DFT results

Crystal; Symmetry; System; Method; Remark; Result; expt.
BiCrO3; R32; -3% uniaxial strain along [0001], other dimensions held; PBE+U; -; net magnetization 0.60 μ_B/atom; unstrained BiCrO3 (C2/c): saturation moment per atom = 0.01 μB (in a saturating field, approximate weak net moment of antiferromagnet, below 120 K)
In4PAs2Sb; Cm; -; PET-MAD-S 1.6+D3(BJ) (machine-learned potential); -; cell volume per atom 28.8 A^3/atom; -
fluorite-type cobalt disilicide; -; (001) in-plane biaxial strain of -0.75%; PBEsol; -; "electronic density of states near the Fermi level (within about 0.2 eV) 0.337 states/eV per atom; average Fermi velocity 7.530 10⁵ m/s; strain energy per atom 0.838 meV/atom"; -
Fe5Mn3Pt2; R-3m; -; PBE; -; cell volume per atom 12.5 A^3/atom; -
monoclinic IrPt3Si4; No. 6; -; PET-OMat-S (machine-learned potential); -; cell volume per atom 15.1 A^3/atom; -
Ga4Te2SeS; P3m1; -; PBE+D3(BJ); -; "a-axis lattice constant 3.895 angstrom; c 16.10 angstrom; mass per unit volume 5.063 g/cm3; mean NN distance 2.495 angstrom"; -
monoclinic HfSi6TiW; No. 3; -; PBEsol; -; electronic density of states near the Fermi level (within about 0.2 eV) 0.248 states/eV per atom; -
stishovite (silica); No. 136; -; r2SCAN; -; "C33 766.7 GPa; C44 257.0 GPa; νH 0.206; aggregate compressional wave velocity VP 11.97 km/s; transverse wave speed cT in a polycrystalline solid 7.283 km/s; Debye temperature from elastic constants 1208 K"; C33 = 776 GPa (stishovite (rutile structure), 298 K), C44 = 258 GPa (single crystal, Brillouin scattering), Poisson's ratio = 0.204 (ultrasonic sound velocities), longitudinal speed of sound = 11.92 km/s (stishovite, 300 K), transverse speed of sound = 7.36 km/s (stishovite, 298 K, isotropic average from elastic moduli), Debye temperature = 1217 K (stishovite, 298 K, from elastic constants, from room-temperature elastic moduli)
gallium phosphide (GaP); -; -; PBE+rVV10L; -; "νH 0.235; Vickers hardness (empirical model) 7.724 GPa; aggregate compressional wave velocity VP 6.034 km/s; transverse wave speed cT in a polycrystalline solid 3.551 km/s; Debye temperature from elastic constants 427.4 K"; Poisson's ratio = 0.244 (isotropic average of measured elastic constants), nanoindentation hardness = 12.5 GPa, longitudinal speed of sound = 6.32 km/s (298 K), transverse speed of sound = 3.75 km/s, Debye temperature = 450 K (zincblende)
BN; P63/mmc; +1.2% biaxial strain in the (0001) plane; non-SCC DFTB+LJ (tight binding); doubtful; directionally averaged hole effective mass (harmonic mean) 1.017 m0; -
monoclinic AgLi7O4; No. 8; constrained to the NaLi7O4 lattice; PBEsol; -; me* 0.66 m0; -
PtS2Se2Sn; -; two-dimensional crystal, isotropic in-plane strain of +2.4%; LDA (VWN); doubtful: it includes the strain energy of another functional's geometry; strain energy per atom 34.25 meV/atom; -
cubic niobium nitride; -; -; r2SCAN; -; "electronic density of states near the Fermi level (within about 0.2 eV) 0.439 states/eV per atom; average Fermi velocity 8.767 10⁵ m/s"; -
orthorhombic GaS6Ti2Tl; No. 25; under uniaxial strain of -1% in the [100] direction; PBEsol; -; "a-axis lattice constant 4.736 angstrom; unit-cell edge length b 9.434 angstrom; c 5.092 angstrom; mass per unit volume 4.104 g/cm3; mean NN distance 2.329 angstrom; minimum first-shell distance around Ti 2.127 angstrom"; -
orthorhombic AlB5N4P2; No. 38; -; PBE+D3(BJ); doubtful; directionally averaged hole effective mass (harmonic mean) 0.549 m0; -
tetragonal ordered HgS0.75Te0.25; No. 121; (001) in-plane biaxial strain of +1.2%; PET-MAD-S 1.6 (machine-learned potential); -; cell volume per atom 28.4 A^3/atom; -